[PBE] Mo1 O9 W2 (P4/mmm), under 2.5 GPa pressure: cell volume per atom = 13.9 A^3/atom
[r2SCAN] LaZrBr2, sheet, +1.2% biaxial strain in its plane: theoretical VBM–CBM gap = 0.00 eV
[MS2] fct iron platinum: N(E) within ~0.2 eV of E_F = 0.600 states/eV per atom, average electron speed at the Fermi level = 5.566 10⁵ m/s, spin polarization near E_F = -39.31 %, largest atomic spin magnetic moment = 3.053 Bohr magnetons; vs experiment: ordered moment = 2.8 μB (for Fe, by neutron diffraction, on a bulk sample)
[MACE-MPA-0 (machine-learned potential)] PbAu2O4 (I41/a): single-crystal elastic constant C44 = 32.90 GPa, Voigt-Reuss-Hill Poisson ratio ν_VRH = 0.287, polycrystalline longitudinal elastic wave velocity v_l = 3.178 km s⁻¹, transverse wave speed c_T in a polycrystalline solid = 1.737 km s⁻¹, Debye temperature from elastic constants = 235.9 K
[PET-MAD-S 1.6 (machine-learned potential)] Sr3Ge2As4 (P21/c), +2% biaxial strain in the (001) plane: cell volume per atom = 28.2 A^3/atom; vs experiment: unstrained Sr3Ge2As4 (P21/c): volume = 27.21 Å³/atom (diffraction)
[PET-OMAD-S (machine-learned potential)] S4 Se1 Zn5 (I4̄m2): formation energy per atom = -0.79 eV/atom
[PBE+D3(BJ)] Ga3 In1 Se3 Te1 (P3m1), under 1.5 GPa pressure: ΔV/V = -4.523 %
[PBEsol] titanium orthosilicate (TiSiO₄) (Cmmm): reciprocal of the direction-averaged inverse hole effective mass = 1.780 m_0
[PET-OMat-S (machine-learned potential)] Ba1 Cu3 Ga4 (P4/mmm), ε_biax = +1.5% in the (001) plane, all other strains zero: strain-induced change in total energy = 3.142 meV atom⁻¹, mean biaxial stress (tension positive) = 1.674 GPa
[PBE] Mg4 S1 Te3 (P4̄m2), (001) in-plane biaxial strain of +0.75%: cell parameter a = 4.512 Å, c-axis length = 12.29 Å, calculated density = 3.400 g/cc, avg. NN distance r_NN = 2.702 Å, shortest S–neighbor distance in the first coordination shell = 2.541 Å, maximum distance from S to its first-shell neighbors = 2.541 Å
[PBEsol] Ir1 Pt1 Si2 (Pmm2): lowest zone-center optical phonon frequency (negative if imaginary) = 98.42 cm⁻¹
[PBEsol] WMoO6 (Cmm2): formation energy per atom = -2.08 eV/atom
[PBEsol] Re1 Te4 W1 (P6̄m2), under 0.5 GPa pressure: net magnetization = 0.09 Bohr magnetons per atom
[PBEsol] Ca1 Mg4 Nd1 (F4̄3m) (remark: not the ground state): cell volume per atom = 27.4 A^3/atom
[r2SCAN] Cr1 Nb1 S4 (Cmmm), antiferromagnetic order between adjacent (010) planes (remark: doubtful: it includes the strain energy of another functional's geometry): energy relative to the FM-initialized state = -19.63 meV per Cr atom
[MACE-MPA-0+D3(BJ) (machine-learned potential)] In4 S3 Se1 (P3m1): cell volume per atom = 28.0 A^3/atom